* Co₂Fe₃ [Fmmm, No. 69]: MACE-MPA-0 (machine-learned potential) volume 11.7 Å3/atom
* Al₂Se₂Te [R3m, No. 160]: PBE+D3(BJ) volume 22.7 Å3/atom
* ZrS₂, ultrathin sheet, at the lattice parameters of SnS₂: WC E_vac − E_VBM 6.42 eV
* ordered In₀.₇₅Ga₀.₂₅ [Cmmm, No. 65]: r²SCAN (remark: doubtful) average band velocity magnitude at EF 11.16 10⁵ m/s
* Pb2CGe [P3m1]: PBE electronic density of states near the Fermi level (within about 0.2 eV) 0.439 states/eV per atom
* CrTiTe₂ [P3̄m1, No. 164]: MACE-MPA-0 (machine-learned potential) (remark: doubtful: it relaxed to a cell whose proportions differ from the given one's by over 8%) ΔHf -0.36 eV atom⁻¹
* Sc₂Te₃, ultrathin sheet: HSE06 calculated direct gap Eg,dir 2.005 eV
* orthorhombic tridymite (SiO₂) [C222₁, No. 20], +4.5% axial strain in the [010] direction: HSE06@PBE calculated direct gap Eg,dir 7.332 eV [experiment: unstrained SiO2 (P42/mnm): optical gap = 8.75 eV (single crystal, 290 K, optical absorption threshold)]
* MoReO₆ [P4/mmm, No. 123]: PET-OMat-S (machine-learned potential) incompressibility 213 GPa
* ordered Mg₀.₂Zn₀.₈Te [R3m, No. 160]: MACE-MPA-0+D3(BJ) (machine-learned potential) volume 29.5 Å3/atom
* TiGe2 [Immm]: PBE unit cell dimension a 3.127 angstrom, cell length b 3.555 angstrom, lattice parameter c 8.830 angstrom, volumetric mass density 6.535 g/cm^3, avg. NN distance rNN 2.765 angstrom, minimum nearest-neighbour distance for Ti 2.765 angstrom [experiment: TiGe2 (TiSi2 type, Fddd): density = 6.69 g/cm³ (X-ray)]
* WAg₄O₄ [I4/mmm, No. 139]: r²SCAN (remark: doubtful: it includes the strain energy of another functional's geometry) ΔHf -0.76 eV atom⁻¹
* Cd [Fm3̄m, No. 225]: RPBE ν_VRH 0.366 [experiment: Cd (P63/mmc): Poisson's ratio = 0.3 (293 K, isotropic solid)]
* Fe₂BaS₄ [I4/m, No. 87], -1% axial strain in the [001] direction: AM05 volume 19.5 Å3/atom
* YScIn2N4 [Imma], Imma order with 62% unlike pairs: AM05 (remark: doubtful: the gap is so narrow that the bands may be inverted) harmonic mean of the directional hole effective masses 0.594 m₀
* Nb2RuFe [P4/mmm]: RPBE electronic density of states near the Fermi level (within about 0.2 eV) 0.805 states/eV per atom, average band velocity magnitude at EF 3.297 10⁵ m/s, near-EF spin polarization 31.51 %, maximum atom-resolved spin moment 1.647 μ_B